Computed values

According to DFT-r2SCAN, HfCrSi (Pnma) has a volume of 15.8 Å³/atom.
According to DFT-r2SCAN, antifluorite Li2S (Fm-3m) has a volume of 15.4 Å³/atom. In the lab, Li2S (Fm-3m) shows a volume of 15.62 Å³/atom (diffraction).
According to r²SCAN+rVV10, Cd5OS4 (I-4m2) has a volume of 22.8 Å³/atom.
According to DFT-r2SCAN, BaSrYSbO₆ (F4̄3m, No. 216) has a volume of 14.7 Å³/atom.
According to DFT-r2SCAN, LiFe₆Ge₆ (P6/mmm, No. 191) has a volume of 13.6 Å³/atom.
According to r²SCAN+rVV10, OsVTe₃ (P2₁/m, No. 11) has a volume of 25.6 Å³/atom.
At the r²SCAN+rVV10 level, HgCdSeS (R3m, No. 160) shows a volume of 27.0 Å³/atom.
According to DFT-r2SCAN, Zr₂Se₃ (C2/m, No. 12) has a volume of 23.2 Å³/atom.
According to DFT-r2SCAN, Ca₃Pd₇C₂ (R3̄m, No. 166) has a volume of 16.5 Å³/atom.
At the DFT-r2SCAN level, NaLiV₂O₆ (C2/c, No. 15) shows a volume of 13.3 Å³/atom. In the lab, it shows a volume of 13.27 Å³/atom (diffraction).
At the DFT-r2SCAN level, NaSbTeO₆ (P3̄1c, No. 163) shows a volume of 13.4 Å³/atom.
According to DFT-r2SCAN, MnFe₅Al₄ (Pmmm, No. 47) has a volume of 12.8 Å³/atom.
At the DFT-r2SCAN level, cubic perovskite AgMgF₃ (Pm3̄m, No. 221) shows a volume of 12.0 Å³/atom.
According to HSEsol, Y₂MnFeO₆ (P2₁/c, No. 14) has a volume of 10.9 Å³/atom.
At the r²SCAN+rVV10 level, Na₃ScCl₆ (P2₁/c, No. 14) shows a volume of 22.9 Å³/atom.
According to DFT-r2SCAN, KIO₄ (I4₁/a, No. 88) has a volume of 17.2 Å³/atom. In experiments on KIO4 (I41/a), the volume is 17.49 Å³/atom (diffraction).